DFT results

zinc-blende Si₀.₅Ge₀.₅ (F4̄3m), +1.5% biaxial strain parallel to (001), zero out-of-plane strain / GGA-PBEsol / hole conductivity effective mass (directional harmonic mean): 0.123 m_0 / strain energy: 5.526 meV/atom / average in-plane stress (tensile positive): 2.663 GPa
delafossite YCuO₂ (R3̄m) / GGA-PBEsol (remark: doubtful) / hole conductivity effective mass (directional harmonic mean): 1.608 m_0
AlScY₂O₆ (P4/mmm) / GGA-PBEsol (remark: doubtful) / hole conductivity effective mass (directional harmonic mean): 0.703 m_0
ScLaB₂S₆ (R3̄) / SCAN / hole conductivity effective mass (directional harmonic mean): 0.727 m_0
Ca₂PBr (P6̄m2) / DFT-LDA (remark: doubtful) / hole conductivity effective mass (directional harmonic mean): 0.830 m_0
Sc₅InN₆ (R32) / GGA-PBEsol / hole conductivity effective mass (directional harmonic mean): 0.540 m_0
wurtzite zinc monoxide / r2SCAN+D3(BJ)-ATM / hole conductivity effective mass (directional harmonic mean): 0.569 m_0; vs experimental value: hole mass 0.59 m_e (wurtzite, single value)
SnZrMg₄O₈ (F4̄3m) / GGA-PBEsol (remark: doubtful) / hole conductivity effective mass (directional harmonic mean): 1.046 m_0
GaAl2B3N6 (Amm2) / PBE+D3(BJ) (remark: doubtful) / hole conductivity effective mass (directional harmonic mean): 0.924 m_0
ordered Cd₀.₂₅Zn₀.₇₅S (P3m1), under uniaxial strain of +2.4% in the [11̄00] direction / GGA-PBE / hole conductivity effective mass (directional harmonic mean): 0.482 m_0
In₄ZnMgO₈ (F4̄3m) / PW91 (remark: doubtful) / hole conductivity effective mass (directional harmonic mean): 1.706 m_0
zirconium(IV) silicate (I4₁/amd), +1.5% biaxial strain parallel to (100), zero out-of-plane strain / GGA-PBE / hole conductivity effective mass (directional harmonic mean): 2.328 m_0
ZnSnO2 (P4mm), at 6 GPa / vdW-DF-cx (remark: doubtful) / hole conductivity effective mass (directional harmonic mean): 0.446 m_0
Mg4ZrN4 (P-43m), +0.5% biaxial strain in the (001) plane / optB88-vdW / hole conductivity effective mass (directional harmonic mean): 1.207 m_0 / strain energy: 0.528 meV/atom / average in-plane stress (tensile positive): 1.232 GPa
cubic CsPbBr3 (Pm-3m) / DFT-LDA / hole conductivity effective mass (directional harmonic mean): 0.136 m_0; vs experimental value: CsPbBr3 (Pnma): hole mass 0.26 m_e (angle-resolved photoelectron spectroscopy)
CaSrC₂O₆ (Pmc2₁), +2.25% (001) biaxial strain / r²SCAN (remark: doubtful) / hole conductivity effective mass (directional harmonic mean): 3.737 m_0
CuLiFBr (R3m) / GGA-PBE (remark: doubtful) / hole conductivity effective mass (directional harmonic mean): 1.239 m_0
ScGeBiTe₄, nanosheet / DFT-LDA / hole conductivity effective mass (directional harmonic mean): 0.437 m_0
ordered Hg₀.₂₅Zn₀.₇₅S (P3m1), -0.75% (0001) biaxial strain / mBJ / hole conductivity effective mass (directional harmonic mean): 0.740 m_0
Sn₃Si₂GeSe₁₂ (P2), P = 2.5 GPa / GGA-PBEsol (remark: doubtful) / hole conductivity effective mass (directional harmonic mean): 0.551 m_0
silicon(IV) oxide (Imma), -0.8% (100) biaxial strain / r²SCAN (remark: doubtful) / hole conductivity effective mass (directional harmonic mean): 1.868 m_0
TlPbI3 (Pm-3m) / DFT-LDA / hole conductivity effective mass (directional harmonic mean): 0.087 m_0
SnCdO2 (Aem2) / GLLB-SC / hole conductivity effective mass (directional harmonic mean): 1.079 m_0
TiHfLaLiO₆ (F4̄3m) / GGA-PBEsol (remark: doubtful) / hole conductivity effective mass (directional harmonic mean): 1.404 m_0